Computed values

Ca3ZnCu2O6 (No. 10); PBE+D3(BJ); calculated bandgap energy 0.00 eV
BaAl2ZrO6 (No. 155); LDA+U; calculated bandgap energy 3.03 eV
orthorhombic GeS (No. 62), -2% uniaxial strain along [010]; GW (G0W0@PBE); calculated bandgap energy 1.37 eV [measured: unstrained GeS (Pnma): band gap 1.8 eV (300 K)]
beta-Si3N4, +1% biaxial strain in the (0001) plane; GGA-PBE; calculated bandgap energy 4.40 eV [measured: unstrained Si3N4 (amorphous): band gap 5.0 eV (298 K)]
ordered W0.5Mo0.5O3 (No. 4), -1.5% uniaxial strain along [010]; PBE0@PBE; calculated bandgap energy 3.55 eV
TaWNbP3 (P3m1); WC; calculated bandgap energy 0.00 eV
ordered Ge0.5Si0.5O2 (No. 44); HSE06@PBE; calculated bandgap energy 6.08 eV
HfSnSi2O8 (No. 3); PBE0@PBE; calculated bandgap energy 5.84 eV
KLiBi2O6 (No. 155), -3% uniaxial strain along [1-100], other dimensions held; HSE06@PBE; calculated bandgap energy 0.93 eV
Pt2NiAg2Cu7 (No. 25); RPBE; calculated bandgap energy 0.00 eV
hcp Fe, -1.5% uniaxial strain along [11-20]; GGA-PBEsol (remark: doubtful); calculated bandgap energy 0.00 eV [measured: unstrained Fe (phase not stated): band gap 0 eV (a metal, no gap)]
MnSnO3 (No. 161); r²SCAN (remark: not the ground state); calculated bandgap energy 0.00 eV
TiO2 (No. 154), +0.8% biaxial strain in the (0001) plane; GGA-PBEsol; calculated bandgap energy 3.37 eV [measured: unstrained TiO2 (anatase, I41/amd): band gap 3.2 eV]
Cs2CdSnBr5Cl (No. 38), at 6 GPa; HSE06@PBE; calculated bandgap energy 0.62 eV
BiSbO4 (No. 65), on the lattice of BiVO4; GGA-PBEsol; calculated bandgap energy 0.57 eV
ordered BeTe0.25Se0.75 (No. 215); HSE06@PBE; calculated bandgap energy 2.80 eV
SnO (No. 31), -0.5% biaxial strain in the (010) plane; PBE+D3(BJ); calculated bandgap energy 1.26 eV [measured: unstrained SnO (P4/nmm): band gap 0.7 eV]
LiRhIn2 (No. 225); WC; calculated bandgap energy 0.00 eV
NaBiRu2O6 (No. 35); WC; calculated bandgap energy 0.00 eV
Na3Sb (No. 194), on the lattice of Na3As; HSEsol; calculated bandgap energy 1.51 eV [measured: Na3Sb (hexagonal, P63/mmc): band gap 1.1 eV (n-type photocathode)]
Al2NP (No. 156), -3% biaxial strain in the (0001) plane; B3LYP; calculated bandgap energy 0.41 eV
Sc4RuZnGa2 (No. 166); GGA-PBE; calculated bandgap energy 0.00 eV
InGaAlSb3 (Imm2); DFT-LDA (remark: doubtful: the gap is so narrow that the bands may be crossed or inverted); calculated bandgap energy 0.07 eV
Fe4N (No. 221), on the lattice of V4N; GGA-PBEsol; calculated bandgap energy 0.00 eV
MnHfSi (No. 194), on the lattice of BeHfSi; WC; calculated bandgap energy 0.00 eV
SnBi2Te4, two-dimensional (2D) nanosheet; PW91; calculated bandgap energy 0.74 eV
PtPd3Ge2Si2 (No. 6), at 4 GPa; GGA-PBEsol; calculated bandgap energy 0.00 eV
La3Zn (No. 221); optB88-vdW; calculated bandgap energy 0.00 eV
Hf3Si3N8 (No. 146), +1.12% shear strain between [0001] and [1-100]; revPBE (remark: doubtful: the k-points may have missed a band edge, or a crossing of bands); calculated bandgap energy 2.83 eV
LiInIr4O8 (No. 216), +1% biaxial strain in the (001) plane; GGA-PBE; calculated bandgap energy 0.00 eV
HfSSe (No. 156); WC; calculated bandgap energy 0.45 eV
SnGe6Pb (P3m1), +2.25% biaxial strain in the (0001) plane; r²SCAN; calculated bandgap energy 0.00 eV